Simulation summary

r²SCAN predicts that Ag1 Cu1 Pd2 (space group R3m, No. 160) has an interband ε2 (3 eV) of 9.8 and an interband ε2 (5 eV) of 5.4.

r²SCAN predicts that Ag2 Mg6 Zn1 (space group Immm, No. 71) has a plasma frequency of 5.10 eV, a rms Fermi velocity of 8.29 ×10⁵ m/s, a resistivity times mean free path of 17.1 ×10⁻¹⁶ Ω m², a lowest plasma frequency of 4.72 eV, a highest plasma frequency of 5.58 eV and a resistivity times mean free path along best axis of 14.8 ×10⁻¹⁶ Ω m².

r²SCAN+rVV10 predicts that Ca5 Ge1 Se6 (space group C2/m, No. 12) has a bulk over shear modulus of 1.50, a longitudinal sound speed of 5.05 km/s, a transverse sound speed of 3.00 km/s, a mean sound speed of 3.32 km/s, a Debye temperature of 337 K and a minimum lattice thermal conductivity of 0.71 W/(m K).

r²SCAN predicts that Ga1 Mg9 Sn2 (space group P4/mmm, No. 123) has a resistivity times mean free path along worst axis of 14.3 ×10⁻¹⁶ Ω m².

r²SCAN+U gives Ba1 Co4 O7 Yb1 (space group Cc, No. 9) (remark: One structure of this formula that might lie lower, BaYbCo4O7 (from the Materials Project, space group Pna2_1, with 52 atoms in its primitive cell), went uncalculated, so the energy above the hull may be too low) an energy above hull of 0.0 meV/atom.

r²SCAN predicts that Ba1 In2 (space group Imma, No. 74) has a states at the Fermi level per eV per atom of its element (Ba 5d) of 0.17, a states at the Fermi level per eV per atom of its element (In 5s) of 0.036 and a states at the Fermi level per eV per atom of its element (In 5p) of 0.14.

r²SCAN+rVV10 shifted to the HSE06 gap gives F2 O5 Sb4 (space group P2_1/c, No. 14) a refractive index at long wavelengths of 2.00, an electronic permittivity of 4.00, a refractive index at 589 nm of 2.07, a birefringence at long wavelengths of 0.102, a birefringence at 589 nm of 0.120 and a Abbe number of 21.

r²SCAN predicts that Mg1 Ru4 Sc5 (space group P4/mmm, No. 123) has a resistivity times mean free path along worst axis of 11.5 ×10⁻¹⁶ Ω m².